{"compound": "FeVO4", "space_group": "Cmcm", "method": "HSE06", "maximum local magnetic moment [Bohr magnetons]": 4.04, "μ_0M_s [T]": 0.00, "FM stabilisation energy against the most favourable competing order [meV per magnetic atom]": -19, "expt.": "FeVO4 (P-1): ordered moment = 4.51 μB (for Fe, the largest of three sites, along the ellipse's major axis, at 2 K, by neutron diffraction)"}
{"compound": "Ti2NbAl2", "space_group": "Immm", "method": "r2SCAN", "remark": "the magnetic order is undecided", "maximum local magnetic moment [Bohr magnetons]": 0.21, "μ_0M_s [T]": 0.00, "Fermi-level spin polarization magnitude [%]": 0.00, "FM stabilisation energy against the most favourable competing order [meV per magnetic atom]": 0.0}
{"compound": "Y2RuO6", "space_group": "C2/c", "method": "r²SCAN+rVV10", "maximum local magnetic moment [Bohr magnetons]": 0.85, "μ_0M_s [T]": 0.00, "FM stabilisation energy against the most favourable competing order [meV per magnetic atom]": -13}
{"compound": "HfMo2O5", "space_group": "C2/c", "method": "r2SCAN", "remark": "the magnetic order is undecided", "maximum local magnetic moment [Bohr magnetons]": 0.75, "μ_0M_s [T]": 0.00, "Fermi-level spin polarization magnitude [%]": 0.00}
{"compound": "CaSmNiFeO6", "space_group": "P-1", "method": "r²SCAN+U", "remark": "4f moments left out", "maximum local magnetic moment [Bohr magnetons]": 3.56, "μ_0M_s [T]": 0.54, "Fermi-level spin polarization magnitude [%]": 100, "FM stabilisation energy against the most favourable competing order [meV per magnetic atom]": 27}
{"compound": "Al3CrO6", "space_group": "P-31c", "method": "r²SCAN+U", "maximum local magnetic moment [Bohr magnetons]": 2.46, "μ_0M_s [T]": 0.00, "FM stabilisation energy against the most favourable competing order [meV per magnetic atom]": -132}
{"compound": "Cu3NiAl4Se8", "space_group": "P-4", "method": "r2SCAN", "maximum local magnetic moment [Bohr magnetons]": 0.86, "μ_0M_s [T]": 0.00, "FM stabilisation energy against the most favourable competing order [meV per magnetic atom]": -1}
{"compound": "Mn2FeCo", "space_group": "F-43m", "method": "r2SCAN", "remark": "the magnetic order is undecided", "maximum local magnetic moment [Bohr magnetons]": 3.60, "μ_0M_s [T]": 1.00, "Fermi-level spin polarization magnitude [%]": 26, "FM stabilisation energy against the most favourable competing order [meV per magnetic atom]": -28}
{"compound": "Ni3FeGaTcO8", "space_group": "R3m", "method": "r²SCAN+U", "maximum local magnetic moment [Bohr magnetons]": 3.67, "μ_0M_s [T]": 0.32, "FM stabilisation energy against the most favourable competing order [meV per magnetic atom]": -120.7}
{"compound": "HfVF6", "space_group": "Fm-3m", "method": "r2SCAN", "maximum local magnetic moment [Bohr magnetons]": 2.25, "μ_0M_s [T]": 0.00, "FM stabilisation energy against the most favourable competing order [meV per magnetic atom]": -4}
{"compound": "CoSnF4", "space_group": "P2_1/c", "method": "r²SCAN+U+rVV10", "maximum local magnetic moment [Bohr magnetons]": 2.63, "μ_0M_s [T]": 0.00, "FM stabilisation energy against the most favourable competing order [meV per magnetic atom]": -13}
{"compound": "Ti2Fe3Si", "space_group": "P6_3/mmc", "method": "r2SCAN", "maximum local magnetic moment [Bohr magnetons]": 2.14, "μ_0M_s [T]": 0.61, "Fermi-level spin polarization magnitude [%]": 34}
{"compound": "Cs2TlNiICl5", "space_group": "I4/mmm", "method": "r²SCAN+rVV10", "maximum local magnetic moment [Bohr magnetons]": 1.46, "μ_0M_s [T]": 0.00, "FM stabilisation energy against the most favourable competing order [meV per magnetic atom]": -116.1}
{"compound": "MgScHfTiO6", "space_group": "R3", "method": "r2SCAN", "maximum local magnetic moment [Bohr magnetons]": 0.61, "μ_0M_s [T]": 0.00, "FM stabilisation energy against the most favourable competing order [meV per magnetic atom]": -3}
{"compound": "Al2RuO5", "space_group": "C2/c", "method": "r²SCAN+U", "maximum local magnetic moment [Bohr magnetons]": 1.11, "μ_0M_s [T]": 0.00, "FM stabilisation energy against the most favourable competing order [meV per magnetic atom]": -184}
{"compound": "Sr2N3H", "space_group": "Cc", "method": "HSE06", "maximum local magnetic moment [Bohr magnetons]": 0.28, "μ_0M_s [T]": 0.00}
{"compound": "MgNpRuO6", "space_group": "P-1", "method": "r2SCAN", "remark": "the magnetic order is undecided", "maximum local magnetic moment [Bohr magnetons]": 1.05, "μ_0M_s [T]": 0.00, "Fermi-level spin polarization magnitude [%]": 0.00}
{"compound": "Y2In3N5", "space_group": "R3m", "method": "r2SCAN", "maximum local magnetic moment [Bohr magnetons]": 0.45, "μ_0M_s [T]": 0.00, "Fermi-level spin polarization magnitude [%]": 0.00, "FM stabilisation energy against the most favourable competing order [meV per magnetic atom]": -107}
{"compound": "Mn2Co4Si", "space_group": "R-3m", "method": "r2SCAN", "remark": "the magnetic order is undecided", "maximum local magnetic moment [Bohr magnetons]": 3.20, "μ_0M_s [T]": 0.00, "Fermi-level spin polarization magnitude [%]": 0.00, "FM stabilisation energy against the most favourable competing order [meV per magnetic atom]": -1}
{"compound": "CuNi3O4", "space_group": "Cmmm", "method": "r²SCAN+U", "remark": "the magnetic order is undecided", "maximum local magnetic moment [Bohr magnetons]": 1.66, "μ_0M_s [T]": 0.00}
{"compound": "ScTiOsO6", "space_group": "P321", "method": "r²SCAN+U", "maximum local magnetic moment [Bohr magnetons]": 1.33, "μ_0M_s [T]": 0.00, "FM stabilisation energy against the most favourable competing order [meV per magnetic atom]": -29}
{"compound": "InNbWN4", "space_group": "Pmma", "method": "r2SCAN", "remark": "the magnetic order is undecided", "maximum local magnetic moment [Bohr magnetons]": 0.20, "μ_0M_s [T]": 0.00, "Fermi-level spin polarization magnitude [%]": 0.00, "FM stabilisation energy against the most favourable competing order [meV per magnetic atom]": -4}
{"compound": "CrHf3N5", "space_group": "Cm", "method": "r2SCAN", "maximum local magnetic moment [Bohr magnetons]": 2.36, "μ_0M_s [T]": 0.00, "FM stabilisation energy against the most favourable competing order [meV per magnetic atom]": -81}
{"compound": "Ba4CdScRuMoO12", "space_group": "Pmmn", "method": "r²SCAN+U+rVV10", "maximum local magnetic moment [Bohr magnetons]": 1.50, "μ_0M_s [T]": 0.00, "FM stabilisation energy against the most favourable competing order [meV per magnetic atom]": -28}